Calculated properties

| compound | space group | case | experiment | method | remark | result |
|---|---|---|---|---|---|---|
| rock-salt niobium(IV) carbide | - | (001)-plane biaxial strain: +1.6% | unstrained NbC (Fm-3m): zone-centre TO phonon = 17 THz, or 567 cm⁻¹ (zone-centre optical mode, TO and LO not distinguished) | optB88-vdW | without LO-TO splitting | highest Γ-point phonon frequency 525 cm^-1 |
| cobalt disilicide (CoSi₂) | P6/mmm | - | CoSi2 (Fm-3m): volume = 12.87 Å³/atom (diffraction) | GGA-PBEsol | - | average volume per atom 12.2 Å3/atom |
| LiAu₂ | P-3m1 | - | - | PBE+D3(BJ) | - | E_f -0.35 eV atom⁻¹ |
| NbWO4 | I-4m2 | +1.5% uniaxial strain along [100] | - | LDA | - | average volume per atom 10.9 Å3/atom |
| MnBr2 | C2/m | -0.8% biaxial strain in the (001) plane | - | rVV10 | - | average volume per atom 26.6 Å3/atom |
| HfNbTi₂O₈ | Cmm2 | under uniaxial strain of +2% in the [100] direction | - | GGA-PBEsol | - | unit-cell edge length a 6.751 angstrom; lattice constant b 6.700 angstrom; unit cell dimension c 6.036 angstrom; ρ 6.023 g cm⁻³; mean nearest-neighbour distance 1.982 angstrom; min. O–1NN distance 1.940 angstrom |
| TaNbO₅ | C2/m | under uniaxial strain of -1% in the [010] direction | - | GGA-PBE | - | unit-cell edge length a 13.60 angstrom; lattice constant b 7.693 angstrom; unit cell dimension c 3.875 angstrom; ρ 5.990 g cm⁻³; mean nearest-neighbour distance 1.926 angstrom; min. Nb–1NN distance 1.916 angstrom |
| Hf₂N₂S | P6₃/mmc | - | - | r²SCAN | - | lowest Γ-point phonon frequency excluding acoustic modes (imaginary reported as negative) 51.09 cm^-1; mean electronic dielectric constant ε_∞ 7.927; static refractive index n(0) averaged over directions 2.815 |